{"formula": "hexagonal ZrN", "sg": "P6₃/mmc, hexagonal", "case": "(101̄0) face, 11.0-Å-thick slab", "xc": "revPBE", "work function [eV]": 3.33, "experiment": "ZrN (Fm-3m): work function 3.9 eV"}
{"formula": "wurtzite MgO", "sg": "P6₃mc, hexagonal", "case": "(112̄0) face, 8.3-Å-thick slab", "xc": "HSE06", "calculated minimum vertical band gap [eV]": 4.558, "experiment": "bulk MgO (rock-salt, Fm-3m): band gap 8.0 eV (approximate value)"}
{"formula": "CuPt-ordered InGaAs2", "sg": "R3m", "case": "(11-20) surface, 8.3 Å film", "xc": "revTPSS", "ionisation energy [eV]": 4.97}
{"formula": "CrB-type NbB", "case": "(001) face, 4.7-Å-thick slab", "xc": "PBE", "density of states within about 0.2 eV of the Fermi energy [states/eV per atom]": 0.384}
{"formula": "tetragonal Ti₂MnCo", "sg": "P4/mmm, tetragonal", "xc": "PBEsol", "elastic-constant Debye temperature TD [K]": 493.7}
{"formula": "tetragonal TiGeO₄", "sg": "P4̄2₁m, tetragonal", "case": "(001) face, 17.6-Å-thick slab", "xc": "PBEsol", "mean nearest-neighbour distance [Å]": 1.873, "z_max − z_min of the slab's atomic positions [Å]": 16.19, "minimum nearest-neighbour distance [Å]": 1.820}
{"formula": "tetragonal Pd₃Pt₅", "sg": "I4/mmm, tetragonal", "xc": "PBEsol", "V/N [Å³/atom]": 14.8}
{"formula": "monoclinic Ti₄N₄SO", "sg": "Cm, monoclinic", "xc": "SCAN", "remark": "doubtful: it includes the strain energy of another functional's geometry", "Ti₂N₂O–Ti₂N₂S mixing energy (Cmc21 endmembers as reference) [meV per atom]": 1.719}
{"formula": "WMoSe₂Te₂", "case": "isolated sheet", "xc": "revPBE", "hole effective mass (harmonic mean over directions) [mₑ]": 0.622}
{"formula": "4H-SnS₂", "case": "isolated sheet, N = 3 layers", "xc": "PBE+D3(BJ)", "E_vac − E_CBM [eV]": 5.31, "experiment": "SnS2 (P-3m1): electron affinity 4.24 eV"}
{"formula": "trigonal HfMoCN", "sg": "P3m1, trigonal", "case": "P(N) center, 1 of 9 replaced", "xc": "r2SCAN", "cell length a [Å]": 3.021, "c lattice constant [Å]": 5.802, "average bond length at the dopant site (6 nearest neighbors) [Å]": 2.395, "volume change per atom [%]": 2.906}
{"formula": "BaAg2O2", "sg": "I41/amd", "case": "neutral Ag interstitial, 30-atom cell", "xc": "r2SCAN", "remark": "doubtful: a label or description may not fit the structure that was computed", "greatest distance moved by any host atom [Å]": 2.606}
{"formula": "monoclinic Au₃CuSn₄", "sg": "C2/m, monoclinic", "xc": "PBEsol", "minimum nearest-neighbour distance [Å]": 2.599}
{"formula": "In4GaAs5", "sg": "Cm", "case": "neutral In vacancy (site 1 of 4), 30-atom cell", "xc": "PBEsol", "calculated energy separation between the highest filled and lowest empty states [eV]": 0.000}
{"formula": "trigonal PdPtTe₂Se₂", "sg": "P3m1, trigonal", "xc": "PBEsol", "cell length a [Å]": 3.909, "c lattice constant [Å]": 9.800}
{"formula": "Ag2O3", "sg": "Fdd2", "case": "(010) surface, 9.7 Å film", "xc": "r2SCAN", "ionisation energy [eV]": 6.78}
{"formula": "orthorhombic CsPbCl₃", "sg": "Pnma, orthorhombic", "xc": "LDA", "V/N [Å³/atom]": 30.1, "experiment": "CsPbCl3 (Pm-3m): volume 35.22 Å³/atom (diffraction)"}
{"formula": "orthorhombic In₂GaN₂As", "sg": "Imm2, orthorhombic", "case": "(010) face, 3.7-Å-thick slab", "xc": "PET-OMat-S (machine-learned potential)", "γ_surf [J m⁻²]": 0.48}
{"formula": "trigonal IrTe₂", "sg": "P3̄m1, trigonal", "case": "Nb(Ir) center, doped with 16.7% niobium", "xc": "PBE+D3(BJ)", "c lattice constant [Å]": 5.466, "average bond length at the dopant site (6 nearest neighbors) [Å]": 2.812, "volume change per atom [%]": 1.888}
{"formula": "rhombohedral ordered HgSe₀.₂₅Te₀.₇₅", "sg": "R3m, rhombohedral", "xc": "PBE", "cell length a [Å]": 4.644, "c lattice constant [Å]": 45.41}
{"formula": "L12 PdCu₃", "sg": "Pm3̄m, cubic", "case": "(111) face, 8.6-Å-thick slab", "xc": "MEAM (force field)", "γ_surf [J m⁻²]": 1.29}
{"formula": "Zn4SnGeSi2N8", "sg": "P1", "xc": "LDA", "hole effective mass (harmonic mean over directions) [mₑ]": 0.631}
{"formula": "fcc Ir", "sg": "Fm-3m", "case": "(001) surface, 7.7 Å film", "xc": "AM05", "calculated band gap [eV]": 0.00, "experiment": "bulk Ir (Fm-3m): band gap 0 eV (a metal, no gap)"}
{"formula": "CoF3", "sg": "R-3c", "case": "(10-10) surface, 7.4 Å film", "xc": "PBE+U", "remark": "not the ground state; doubtful: it includes the strain energy of another functional's geometry", "γ_surf [J m⁻²]": 0.07}